Formula	Symmetry	Case	Theory	Result	measured
TiO2 (001) surface	#62	9.1 Å thick film	DFT (LDA)	ionization potential 6.80 eV	TiO2 (P42/mnm): ionisation energy 7.36 eV (single crystal, (001) face, photoelectron spectroscopy)
HfZrVTe6	#8	-	PBE+D3(BJ)	mean density of states in a window of roughly ±0.2 eV centred on E_F 0.585 states/eV per atom; spin polarisation near the Fermi level 56.91 %; largest atomic spin magnetic moment 1.496 μ_B	-